First-principles data

* trigonal BaMgAg₂V₂O₈ [P3̄]: DFT-r2SCAN minimum optical phonon frequency ω_min at the Γ point (imaginary modes negative) 50.88 cm^-1
* orthorhombic Ca₂GeO₄ [Ama2]: rigid-ion Morse (force field) Voigt–Reuss–Hill shear modulus 32.45 GPa, modulus of elasticity (Hill average) 85.31 GPa, Poisson's ratio (Hill) 0.314, polycrystalline longitudinal elastic wave velocity vl 5.633 km/s, transverse acoustic velocity vT in polycrystalline form 2.931 km/s, Debye temperature (elastic) 409.0 K
* monoclinic Rb₂AuCuSe₂ [C2/m], ε_[100] = +2%, uniaxial: MGGAC calculated direct band gap 1.972 eV
* orthorhombic BaSeI [Immm]: rVV10 volume per atom 41 Å³ per atom
* rhombohedral ordered Mg₀.₂Zn₀.₈Se₀.₂Te₀.₈ [R3m]: TASK direction-averaged hole mass mh (harmonic mean) 0.349 m0
* tetragonal Ba₂Sr₂As₂O [I4/mmm]: DFT-PBEsol average electron effective mass 0.17 m0
* LaIrGaN [P4/nmm], on the lattice of LaPtGaN: DFT-r2SCAN average nearest-neighbor distance 2.185 Å, average nearest-neighbor distance at the 8-coordinate Ir site 2.636 Å
* rhombohedral ordered Ge₀.₇Si₀.₃ [R3m], biaxially strained by +1.6% in the (112̄0) plane: HSEsol calculated direct band gap 1.128 eV, energy relative to the unstrained structure 6.612 meV per atom, mean biaxial stress (tension positive) 3.011 GPa
* cubic GaTaO₄ [F4̄3m]: DFT-r2SCAN volume per atom 25 Å³ per atom
* monoclinic Pb₂TeBr₂ [C2/m]: DFT-HSE06 calculated band-gap energy 2.2 eV
* monoclinic In₃Ga₄NAs₆ [Cm]: HISS volume per atom 23 Å³ per atom
* triclinic ordered Na₂SnSe₁.₅S₀.₅Te [P1]: r²SCAN0 calculated band-gap energy 3.4 eV
* tetragonal Mg₂Y₆Ga₃Si [I4mm]: DFT-r2SCAN average DOS within approximately ±0.4 eV of the Fermi level 0.604 states/eV per atom, Γ-point frequency of the computational cell's topmost phonon branch 238.9 cm^-1, alloy formation enthalpy from the P4/mmm parent compounds MgY₃Ga₂ and MgY₃Si₂ 0.283 meV per atom
* LiScTe2 [P3m1]: DFT-PBEsol average electron effective mass 0.66 m0
* cubic perovskite CaFeO3 [Pm-3m]: PBEsol+DMFT max. long-lived d moment (PM state) 3.604 μ_B, largest instantaneous d-shell moment m_inst 3.782 μ_B
* rhombohedral NaIrS₂ [R3m]: PET-OMat-S (machine-learned potential) minimum optical phonon frequency ω_min at the Γ point (imaginary modes negative) 99.88 cm^-1
* MgLa2SiO6 [R-3]: DFT-r2SCAN (remark: without LO-TO splitting) top zone-centre optical mode 772 cm^-1
* orthorhombic RbIO₃ [Pmn2₁]: PET-OMat-S (machine-learned potential) volume per atom 20 Å³ per atom [observed: RbIO3 (Pm-3m): volume 18.47 Å³/atom (diffraction)]
* hexagonal LaCuP [P6₃/mmc]: DFT-r2SCAN (remark: doubtful: the average over energy may be far from the value at the Fermi level itself, and can even change the other way) average DOS within approximately ±0.2 eV of the Fermi level 0.699 states/eV per atom
* orthorhombic KCaI₂Br [Cmcm]: DFT-PBEsol average ε∞ 3.554, orientationally averaged refractive index in the long-wavelength limit 1.885
* Sr2HfS4 [I4/mmm]: DFT-PBEsol extinction coefficient at 193 nm 1.525
* orthorhombic LuTaN₂O [Ima2]: optB86b-vdW calculated band-gap energy 1.2 eV
* hexagonal Hf₄SnC₂Se [P6̄m2]: MACE-MPA-0 (machine-learned potential) minimum optical phonon frequency ω_min at the Γ point (imaginary modes negative) 58.67 cm^-1
* Zn3Al [I4/mmm]: DFT-PBEsol (remark: without LO-TO splitting) top zone-centre optical mode 242 cm^-1